{"compound": "BN", "space_group": "F-43m", "system": "+0.5% biaxial strain in the (111) plane", "experiment": "unstrained BN (F-43m): highest zone-centre phonon = 1054 cm⁻¹", "method": "PBEsol", "remark": "without LO-TO splitting", "ω_max(Γ) [cm^-1]": 1046}
{"compound": "CuAu-type copper indium sulfide", "system": "-0.5% biaxial strain in the (001) plane", "experiment": "unstrained CuInS2 (I-42d): highest zone-centre phonon = 328 cm⁻¹ (infrared spectroscopy)", "method": "HSE06", "remark": "without LO-TO splitting", "ω_max(Γ) [cm^-1]": 310}
{"compound": "CsBiF4", "space_group": "P4/mmm", "method": "r2SCAN", "remark": "without LO-TO splitting", "ω_max(Γ) [cm^-1]": 375}
{"compound": "gamma-TiCu", "system": "+4.5% shear strain between [100] and [001]", "method": "HISS", "remark": "without LO-TO splitting", "ω_max(Γ) [cm^-1]": 335}
{"compound": "Hf2Mo3Pt", "space_group": "R-3m, #166", "method": "PBEsol", "remark": "without LO-TO splitting", "ω_max(Γ) [cm^-1]": 304}
{"compound": "Ga4Al3PAs6", "space_group": "R3m, #160", "system": "+1.5% uniaxial strain along [0001]", "method": "HSE06", "remark": "without LO-TO splitting", "ω_max(Γ) [cm^-1]": 409}
{"compound": "BaIr2Ni", "space_group": "R3m", "method": "PBEsol", "remark": "without LO-TO splitting", "ω_max(Γ) [cm^-1]": 241}
{"compound": "CaBi2HfO6", "space_group": "R3, #146", "method": "PBEsol", "remark": "without LO-TO splitting", "ω_max(Γ) [cm^-1]": 639}
{"compound": "NaZnP", "space_group": "P63/mmc", "method": "PBEsol", "remark": "without LO-TO splitting", "ω_max(Γ) [cm^-1]": 345}
{"compound": "ScNbCo4", "space_group": "F-43m, #216", "method": "PET-OMat-S (machine-learned potential)", "remark": "without LO-TO splitting", "ω_max(Γ) [cm^-1]": 333}
{"compound": "Au2CdSiTe4", "space_group": "I-42m, #121", "method": "PET-OMAD-S+D3(BJ) (machine-learned potential)", "remark": "without LO-TO splitting", "ω_max(Γ) [cm^-1]": 343}
{"compound": "Hf3SnO8", "space_group": "I-42m, #121", "system": "+2.4% biaxial strain in the (001) plane", "method": "r²SCAN+D3(BJ)-ATM", "remark": "without LO-TO splitting", "ω_max(Γ) [cm^-1]": 693}
{"compound": "Mg2Sc", "space_group": "Fd-3m, #227", "method": "SevenNet-l3i5 (machine-learned potential)", "remark": "without LO-TO splitting", "ω_max(Γ) [cm^-1]": 369}
{"compound": "ScAgSeTe", "space_group": "R-3m", "system": "at 1 GPa", "method": "PBEsol", "remark": "without LO-TO splitting", "ω_max(Γ) [cm^-1]": 228}
{"compound": "Na2ZrCl6", "space_group": "R-3", "method": "HSE06+D3", "remark": "without LO-TO splitting", "ω_max(Γ) [cm^-1]": 320}
{"compound": "Ru2ZrN", "space_group": "Cmmm", "method": "r2SCAN", "remark": "without LO-TO splitting", "ω_max(Γ) [cm^-1]": 502}
{"compound": "MgCd3Hg2Te6", "space_group": "P3m1, #156", "system": "+3.6% uniaxial strain along [1-100]", "method": "PBEsol", "remark": "doubtful: differences from other cells or methods may come from unequal k-meshes, smearings or other settings; without LO-TO splitting", "ω_max(Γ) [cm^-1]": 254}
{"compound": "La4PAsSb2", "space_group": "P2/m, #10", "system": "+1% uniaxial strain along [001]", "method": "r2SCAN", "remark": "without LO-TO splitting", "ω_max(Γ) [cm^-1]": 204}
{"compound": "ZrTaSi", "space_group": "I4/mmm, #139", "system": "+4.5% shear strain between [001] and [100]", "method": "PBEsol", "remark": "without LO-TO splitting", "ω_max(Γ) [cm^-1]": 357}
{"compound": "Sc3As2S", "space_group": "Immm, #71", "system": "at 5 GPa", "method": "r2SCAN", "remark": "without LO-TO splitting", "ω_max(Γ) [cm^-1]": 307}
{"compound": "Li2O", "space_group": "P42/mnm", "experiment": "Li2O (antifluorite, Fm-3m): highest zone-centre phonon = 520 cm⁻¹ (powder, Raman spectroscopy)", "method": "r²SCAN+D3(BJ)-ATM", "remark": "without LO-TO splitting", "ω_max(Γ) [cm^-1]": 729}
{"compound": "Ca2LaTaO6", "space_group": "C2/m, #12", "method": "r²SCAN+D3(BJ)-ATM", "remark": "without LO-TO splitting", "ω_max(Γ) [cm^-1]": 780}
{"compound": "Ca2Rh2Hg", "space_group": "Immm, #71", "method": "BLYP", "remark": "without LO-TO splitting", "ω_max(Γ) [cm^-1]": 205}
{"compound": "Au4In7Sb", "space_group": "P-43m, #215", "method": "PBEsol", "remark": "without LO-TO splitting", "ω_max(Γ) [cm^-1]": 147}